2H-CuInO2 (P63/mmc) by PBE+D3(BJ) (remark: without LO-TO splitting) → top zone-centre optical mode 697 cm^-1 [experimental value: CuInO2 (3-layer polytype, R-3m): highest zone-centre phonon = 678 cm⁻¹ (powder, Raman)]
TeI2 (P42/mnm) by PBE+D3(BJ) → cell volume per atom 47 Å³ per atom
InAsN2 (P-4m2, No. 115) by DFT (PBE) → density ρ 5.969 g/cc, average distance from each atom to its closest neighbor 2.126 angstrom, lattice parameter a 3.712 angstrom, cell parameter along the c axis 4.396 angstrom, mean distance between the arsenic site and the 4 closest atoms 2.091 angstrom
HfTa3NbC5 (I4mm, No. 107), (100) in-plane biaxial strain of +1.5% by DFT (PBEsol) → near-Fermi-level density of states (DOS, window half-width ≈ 0.2 eV) 0.313 states/eV per atom, strain-induced change in total energy 10.20 meV atom⁻¹, average in-plane normal stress (+ tensile, − compressive) 9.527 GPa
MgZn4S5 (R3m, No. 160), (0001) in-plane biaxial strain of +3% by r2SCAN meta-GGA → cell volume per atom 21 Å³ per atom
TaNbP2 (P-6m2, No. 187), pressure: 4 GPa by DFT (PBE) → calculated bandgap energy 0.0 eV
PdMnSb (F-43m, No. 216), with the lattice vectors of NiMnSb by WC → near-Fermi-level density of states (DOS, window half-width ≈ 0.2 eV) 0.207 states/eV per atom, mean magnitude of the group velocity on the Fermi surface 9.536 10⁵ m/s, spin polarization near E_F 93.55 %, largest atomic spin magnetic moment 3.609 μ_B [experimental value: unstrained PdMnSb (half-Heusler, F-43m): ordered moment = 3.95 μB (for Mn, spin moment only, XMCD sum rules)]
TlSbPBr (R3m, No. 160), (0001) in-plane biaxial strain of +0.8% by DFT (PBEsol) → lattice parameter a 4.004 angstrom, cell parameter along the c axis 23.84 angstrom, density ρ 6.575 g/cc, average distance from each atom to its closest neighbor 2.886 angstrom, smallest first-neighbour distance of thallium 3.099 angstrom, d_max from Tl to its first coordination shell 3.168 angstrom